First-principles data

tetragonal Cs2YbCl4 (I4/mmm), +1.5% biaxial strain parallel to (001) by GGA-PBEsol (remark: doubtful) => volume 34.5 Å³ per atom
orthorhombic MgZnSSe (Pmm2), +1% biaxial strain parallel to (001) by CHGNet 0.3.0 (machine-learned potential) => volume 23.5 Å³ per atom
HgZn2S3 (R3m) by r²SCAN => volume 21.6 Å³ per atom
B3 BeS, -1% biaxial strain parallel to (111) by WC => volume 14.0 Å³ per atom
rhombohedral K4CdAs2 (R-3m) by r2SCAN+rVV10 => volume 37.6 Å³ per atom [measured: volume 38.42 Å³/atom (diffraction)]
Ca2Al2Se5 (P-3m1) by vdW-DF3-opt1 => volume 25.5 Å³ per atom
Ca3SeC3 (P-6m2), -1% biaxial strain in the (0001) plane by HSE => volume 18.8 Å³ per atom
rhombohedral LaPtNiZn (R3m) by GGA-PBEsol => volume 19.0 Å³ per atom
cubic MoRu3 (Pm-3m) by r²SCAN => volume 14.0 Å³ per atom
trigonal TaSnS3Se (P3m1) by HSE06+D3(BJ) => volume 20.3 Å³ per atom
RbNaMgZnAs2 (Pmm2) by HSE => volume 26.0 Å³ per atom
trigonal Se (P3121) by rev-vdW-DF2 => volume 25.2 Å³ per atom [measured: volume 27.10 Å³/atom (diffraction)]
CoNiCu (I4mm) by AM05 => volume 10.7 Å³ per atom
thortveitite (Sc2Si2O7), -3% biaxial strain parallel to (100) by mBEEF => volume 11.3 Å³ per atom [measured: unstrained Sc2Si2O7 (C2/m): volume 11.47 Å³/atom (diffraction)]
rhombohedral BeMg3TeS3 (R3m) by HSE12 => volume 22.6 Å³ per atom
SrCoO6I (P312) by GGA-PBEsol => volume 13.1 Å³ per atom